First-principles data

With DFT-LDA, we obtain for GaBAs2 (P-4m2) a cell volume per atom of 17.5 Å^3/atom.
Calculations on HgZnTe2 (P3m1) with SevenNet-l3i5 (machine-learned potential) yield a cell volume per atom of 33.2 Å^3/atom.
With MACE-MPA-0 (machine-learned potential), we obtain for MoW3 (Cmmm) a cell volume per atom of 15.9 Å^3/atom.
Calculations on B20 cobalt monosilicide with vdW-DF-cx yield a cell volume per atom of 10.7 Å^3/atom.
With GGA-PBEsol, we obtain for Mn2NdSi2 (I4/mmm) a cell volume per atom of 15.7 Å^3/atom. In the lab, it shows a volume of 16.98 Å³/atom (diffraction).
With AM05, we obtain for monoclinic Li2ZrO3 (C2/c) a cell volume per atom of 10.1 Å^3/atom.
With Tersoff (force field), we obtain for CSi2 (P3m1) a cell volume per atom of 12.9 Å^3/atom.
With PET-MAD-S 1.6+D3(BJ) (machine-learned potential), we obtain for InGaYN3 (Cc) a cell volume per atom of 14.5 Å^3/atom.
With GGA-PBEsol, we obtain for Li4SO (P4/mmm) a cell volume per atom of 11.4 Å^3/atom.
Calculations on SnGeSe2 (Pmn21) with rev-vdW-DF2 yield a cell volume per atom of 25.3 Å^3/atom.
With PET-OMat-S (machine-learned potential), we obtain for Ba2AlNbO6 (Pmm2) a cell volume per atom of 13.3 Å^3/atom.
Calculations on Ga4AlSb5 (Imm2) with GGA-PBE yield a cell volume per atom of 29.9 Å^3/atom.
With r2SCAN meta-GGA, we obtain for hexagonal Pd2Ge (P-62m) a cell volume per atom of 15.1 Å^3/atom.
With GGA-PBE, we obtain for ZnMg5Si2O10 (C2/m) a cell volume per atom of 10.8 Å^3/atom.
Calculations on Sr2Si (distrontium silicide) (Pnma) with GGA-PBEsol yield a cell volume per atom of 32.0 Å^3/atom. In the lab, it shows a volume of 33.35 Å³/atom (diffraction).
With GGA-PBEsol, we obtain for ZnIrHfCa (F-43m) a cell volume per atom of 18.3 Å^3/atom.